DFT results

copper(II) oxide in #131 | PBEsol | V/N 10.7 Å3/atom [experimental value: CuO (C2/c): volume = 9.85 Å³/atom (diffraction)]
La₃AlB in #221 | PET-OMat-S (machine-learned potential) | V/N 29.5 Å3/atom